Simulation summary

[PBE] Fe2NiSi(110) surface (F-43m), slab thickness = 5.9 Å: density of electronic states g(E) within roughly 0.2 eV on either side of the Fermi level = 0.740 states/eV per atom, spin polarization around the Fermi energy = -25.19 %, largest atomic spin magnetic moment = 2.953 μB
[PET-OMat-S (machine-learned potential)] WSiC2(11-20) surface (P3m1), slab thickness = 9.3 Å: surface formation energy = 1.84 J/m2
[LDA] WMoS2Se2 (Pm): computed bandgap = 0.86 eV [experimental value: WMoS2Se2 (alloy, P63/mmc): optical gap = 1.74 eV (nanostructure, UV-Vis absorbance)]
[PBEsol] Sn3Bi2 (P-3m1) (remark: doubtful): density of electronic states g(E) within roughly 0.2 eV on either side of the Fermi level = 0.447 states/eV per atom
[LDA] LaNiSi(110) surface (I41md), slab thickness = 4.4 Å: WF = 3.20 eV
[PBE] C11b molybdenum digermanide, tungsten substitutional on molybdenum, 1-in-9 doping, with +1% equibiaxial strain parallel to (001) (remark: doubtful: it includes the strain energy of another functional's geometry): substitutional energy = 0.70 eV
[r²SCAN] ordered HgS0.5Te0.5(11-20) surface (R3m), slab thickness = 8.8 Å: ionization energy = 5.39 eV
[PBEsol] ordered ZnS0.5Se0.5(11-20) surface (R3m), slab thickness = 7.8 Å: avg. NN distance rNN = 2.304 Å, extent of the slab's atomic coordinates along the surface normal = 6.428 Å, shortest nearest-neighbor distance = 2.254 Å
[PBEsol] Ti3CN2 (C2/c): E_f = -1.65 eV per atom
[LDA] ordered Ga0.75Al0.25P (P-4m2), silicon substitutional on phosphorus (next to 4 Ga), 1 out of 16: computed largest gap near EF = 1.156 eV, computed energy of the lowest unoccupied state relative to the highest occupied state = 0.000 eV
[r2SCAN+rVV10] η-AuSn4(001) surface (Ccce), slab thickness = 9.8 Å (remark: doubtful): density of electronic states g(E) within roughly 0.2 eV on either side of the Fermi level = 0.428 states/eV per atom
[vdW-DF-C09] RbInS2(110) surface (I-42d), slab thickness = 7.8 Å: electron affinity = 2.49 eV
[BLYP] vanadium(III) fluoride (VF3) (R-3c), hafnium substitutional on vanadium, 25% Hf substitution: total magnetization of the cell = 7 μB, largest atomic spin magnetic moment = 2.241 μB
[HSE06@PBE] LaAlO3 (I4/mcm), (100) surface, 5.4 Å film: computed bandgap = 5.32 eV [experimental value: bulk LaAlO3 (perovskite, R-3c): band gap = 5.6 eV]
[r2SCAN+rVV10] ZrWN2 (P-6) (remark: doubtful: it includes the strain energy of another functional's geometry): E_f = -1.23 eV per atom
[PBEsol] hexagonal potassium antimonide(0001) surface, slab thickness = 10.7 Å: ionization energy = 2.39 eV [experimental value: K3Sb (phase not stated): ionisation energy = 2.6 eV (film, photoelectric threshold energy, photoemission threshold)]
[PBE] Sc5Ta5Ge6 (Pm), neutral germanium vacancy (site 1 of 6), 32-site supercell: density of electronic states g(E) within roughly 0.4 eV on either side of the Fermi level = 0.684 states/eV per atom
[PBE+D3(BJ)] Sb2SeTe2 (R3m), sheet, 3 layers (remark: doubtful): ionization energy = 5.27 eV
[HSE03] ordered Hf0.5Zr0.5Se2, neutral zirconium vacancy in a sheet, 24-site supercell: computed largest gap near EF = 0.873 eV, largest atomic spin magnetic moment = 0.310 μB
[PBEsol] TiNbO4 (Cmmm): largest atomic spin magnetic moment = 0.176 μB
[PET-OMat-S (machine-learned potential)] SnGe4Se2Te3 (Cm), (010) surface, 6.2 Å film: surface formation energy = 0.32 J/m2
[optB88-vdW] SnSi4Ge2C3 (Cm): density of electronic states g(E) within roughly 0.4 eV on either side of the Fermi level = 0.097 states/eV per atom, enthalpy of mixing ΔH_mix from the Cm end members SnSi4Ge5 and SnSi4C5 = 278.1 meV atom⁻¹
[PET-MAD-S 1.6 (machine-learned potential)] zinc-blende aluminum phosphide(110) surface (F-43m), slab thickness = 15.5 Å: surface formation energy = 0.98 J/m2
[PBE+D3(BJ)] 4H-tin disulfide, 2D form, 3L: avg. NN distance rNN = 2.584 Å, vertical height h between the lowest and highest atoms = 14.65 Å, average spacing between adjacent layers = 5.843 Å
[vdW-DF] SrZn2N2(110) surface (P2/m), slab thickness = 7.6 Å (remark: doubtful): WF = 2.83 eV
[r2SCAN+D3(BJ)] InGa5Te6 (Cm), 2D form, thickness 1 layer: avg. NN distance rNN = 2.576 Å, vertical height h between the lowest and highest atoms = 5.047 Å, cell length a = 7.116 Å
[MACE-MPA-0 (machine-learned potential)] ScGa2AlN4 (P2/m): bulk modulus B = 213 GPa
[r²SCAN] CdZn2Se3 (P63mc): E_f = -0.79 eV per atom
[r²SCAN] WZ aluminum arsenide(10-10) surface, slab thickness = 13.9 Å: surface formation energy = 0.76 J/m2
[LDA] β-H2NiO2, 2D form, 4L: largest atomic spin magnetic moment = 1.556 μB
[PET-MAD-S 1.6 (machine-learned potential)] AlInN2 (P4/mmm): ω_max(Γ) of the simulation cell = 665.0 cm⁻¹
[PBE] TaMo (Cmmm): density of states at the Fermi energy = 0.713 states/eV per atom